First-principles data

Task: estimate the WC result for PdNiGe2 [Pmc2_1, No. 26] (-4.5% (001) biaxial strain, out-of-plane dimension fixed).
Answer: density of states within about 0.2 eV of the Fermi energy 0.279 states/eV per atom

Task: estimate the DFT-PBEsol result for SrFe2P4O14 [P-1, No. 2] (-1.5% (001) biaxial strain) (remark: not the ground state).
Answer: magnetic moment per atom 0.48 μB per atom

Q: What does HSE06@PBE give for HfSn3O8 [Pmmm, No. 47] (+1.5% (010) biaxial strain)?
A: The calculated minimum direct band gap is 3.118 eV.

Q: What does MACE-MPA-0 (machine-learned potential) give for HgPbSTe [P3m1, No. 156]?
A: The formation enthalpy is -0.27 eV atom⁻¹.

Task: estimate the RPBE result for Sc5AlN6 [P31m, No. 157].
Answer: calculated E_g 0.84 eV

Task: estimate the DFT-r2SCAN result for Rb2PbCuBr6 [Fm-3m].
Answer: formation enthalpy -1.34 eV atom⁻¹

Task: estimate the WC result for MgZnSe2 [R-3m, No. 166] (at 0.5 GPa).
Answer: calculated minimum direct band gap 0.590 eV

Q: What does MACE-MPA-0 (machine-learned potential) give for VGe3 [Pm-3n, No. 223] (+0.8% strain applied along the [111] axis)?
A: The cell volume per atom is 15.5 A^3/atom.

Task: estimate the DFT-r2SCAN result for Al2CO [P-6m2].
Answer: calculated E_g 2.30 eV

Task: estimate the HSE06@PBE result for Pb2HfZrO6 [R3m, No. 160] (at 1.5 GPa).
Answer: calculated minimum direct band gap 4.066 eV

Task: estimate the DFT-PBE result for Al3P2As [P3m1, No. 156] (-0.5% strain applied along the [0001] axis).
Answer: cell volume per atom 21.7 A^3/atom

Q: What does PET-OMat-S+D3(BJ) (machine-learned potential) give for CdI2-type SnSe2 (-1.5% strain applied along the [1-100] axis)?
A: The cell volume per atom is 25.6 A^3/atom.
Experiment gives unstrained SnSe2 (P-3m1) a volume of 25.64 Å³/atom (diffraction).

Q: What does DFT-PBE give for Bi3Pb [Cm, No. 8]?
A: The ⟨d⟩ from the Pb site to its 3 NNs is 3.162 Å.

Q: What does SevenNet-0 (machine-learned potential) give for Ga3AlAs2Bi2 [Cm, No. 8]?
A: The formation enthalpy is -0.13 eV atom⁻¹.

Task: estimate the DFT-PBEsol result for HgAl5 [P-6m2, No. 187].
Answer: formation enthalpy 0.09 eV atom⁻¹

Task: estimate the DFT-PBE result for In4GaPAs4 [I4mm, No. 107].
Answer: cell volume per atom 22.5 A^3/atom